Simulation summary

Within PBEsol, stannite Cu2HgSiTe4 in I-42m (under biaxial strain of -2.4% in the (001) plane) (remark: without LO-TO splitting) is found to have a top zone-centre optical mode of 361 1/cm.

An ultrathin sheet of MoS2 was studied in LDA (remark: without LO-TO splitting), where its top zone-centre optical mode equals 477 1/cm.

RuSi2 in Fm-3m was studied in r2SCAN+rVV10 (remark: without LO-TO splitting), where its top zone-centre optical mode equals 271 1/cm.

When Si0.5Ge0.5 (diamond-type random alloy, Fd-3m) is measured, the highest zone-centre phonon is 490 cm⁻¹ (film, 300 K, Raman scattering). Within PBE, 2H-Si0.5Ge0.5 (remark: without LO-TO splitting) is found to have a top zone-centre optical mode of 399 1/cm.